| Formula | Symmetry | Case | Theory | Remark | Result | experimental value |
|---|---|---|---|---|---|---|
| MnAs₄ | C2/m | - | r²SCAN | - | formation energy per atom -0.10 eV atom⁻¹ | - |
| Ga₂SiSe | I4̄2d | Cᵢ | r²SCAN, against HSE06's band edges | - | donor depth below Ec 0.89 eV; acceptor transition level relative to the valence band maximum 0.93 eV; energy separation between the deepest defect level and the nearest band edge 0.87 eV | - |
| Mg₂CdSeS₂ | Cmc2₁ | - | r²SCAN+rVV10 | - | bulk modulus B0 58 GPa | - |
| Y₂PI₂ | R3̄m | - | r²SCAN+D4 | - | D_calc 4.97 g/cc; formation energy with respect to competing phases -96 meV atom⁻¹; D(EF) 0.28 per eV per atom | - |
| CuHg₂InSe₄ (101) | I4̄2m | - | r²SCAN+rVV10 | - | surface energy 0.41 J m-2 | - |
| BaCuGa₃ | Cmcm | - | r²SCAN+rVV10 | - | bulk modulus B0 62 GPa | - |
| Ba2PrSbO6 | R-3 | - | HSE | 4f levels left out | computed energy gap 5.70 eV | - |
| LiNb₃O₈ | P2₁/c | Cr_{Nb} | the study of a defect (r²SCAN, along one configuration coordinate) | - | FWHM of the defect emission band at room temperature 0.70 eV; Huang-Rhys factor of the defect 21.7 | - |
| Ga₁₆Ge₇SiS₈ | I4̄ | - | r²SCANh | - | computed energy gap 1.79 eV | - |
| SrAg2GeSe4 | I-4 | - | HSE | - | computed direct band gap 1.69 eV; computed band gap in the presence of spin-orbit coupling 1.59 eV | - |
| rutile SnO2 | P42/mnm | Co on Sn's site | the study of a defect (r²SCAN, along one configuration coordinate) | - | FWHM of the defect emission band at room temperature 0.48 eV; Huang-Rhys factor of the defect 7.1 | - |
| Ca₂Ga₂O₂Se₃ | P3̄m1 | - | PBE0 | - | computed direct band gap 1.42 eV; D_calc 4.09 g/cc; formation energy with respect to competing phases 59 meV atom⁻¹ | - |
| rhombohedral CuFeO₂ | - | - | r²SCAN+U | - | fully quasiharmonic direction-averaged coefficient of linear thermal expansion at room temperature (r²SCAN+U) 6.0 ppm/°C; r²SCAN+U fraction of the positive part of CTE(300 K) compensated by modes with γi < 0 5 % | - |
| Bi₇Zn₁₆GaV₈O₄₈ | P1 | - | HSE | - | computed energy gap 3.96 eV | - |
| Cu2Ga2Te3Se | C2 | (11-1) surface | r²SCAN | - | surface energy 0.37 J m-2 | - |
| Zr₄InN₂ | Cmcm | V_{N}⁰ | r²SCAN | - | ΔM_tot per vacancy 0.00 μ_B | - |
| SiTe | Cmc2₁ | - | vdW-DF3-opt2 | - | D_calc 4.63 g/cc; formation energy with respect to competing phases 39 meV atom⁻¹ | - |
| K₂CdO₂ | Pbcn | - | r²SCAN | - | bulk modulus B0 47 GPa | - |
| MnCo₄Ge₆ | P3̄m1 | - | r²SCAN | - | net spin moment 0.00 μ_B/atom | - |
| Mg₃ZnTe₄ (100) | P4̄3m | - | r²SCAN+rVV10 | - | surface energy 0.62 J m-2 | - |
| olivine-type Ca₂GeO₄ | - | - | r²SCAN, of the electrons alone, at long wavelengths | - | Δn 0.047; n 1.733 | - |
| SrGa₂Sb₂ | R3̄m | - | r²SCAN | - | volume 29.5 Å3/atom | - |
| Na₆MgTi₃Si₂O₈(PO₄)₄ | P1 | - | r²SCAN+rVV10 | - | D_calc 3.04 g/cc; formation energy with respect to competing phases 34 meV atom⁻¹; atomization energy per atom 5.68 eV atom⁻¹ | - |
| Bi₂MgSnO₆ | R3 | - | r²SCAN | - | volume 13.3 Å3/atom | - |
| keatite (SiO₂) | - | - | G₀W₀@r²SCAN | - | computed Eg (G0W0) 9.54 eV | SiO2 (phase not stated): band gap 9.0 eV (300 K) |
| Fe2CoGa4 | C2/m | - | r²SCAN | - | bulk modulus B0 120 GPa | - |
| Bi2GeO5 | Cmc21 | neutral Bi vacancy | r²SCAN | - | ΔM_tot per vacancy 1 μ_B | - |
| LaSbOTe₂ | P4/nmm | - | optB86b-vdW | - | D_calc 6.31 g/cc; formation energy with respect to competing phases 57 meV atom⁻¹ | - |
| PbAlO(BO3) | Pnma | (100) surface | r²SCAN | - | surface energy 1.02 J m-2 | - |
| BaZnSbF | P4/nmm | - | r²SCAN | - | formation energy per atom -2.01 eV atom⁻¹ | - |
| Y4CdS2 | Cmcm | (023) surface | GGA-PBEsol | - | work function 3.12 eV | - |
| Sr | Pm3̄m | non-spin-polarized | r²SCAN | - | computed energy gap 0.00 eV | Sr (Fm-3m): band gap 0 eV (a metal, no gap) |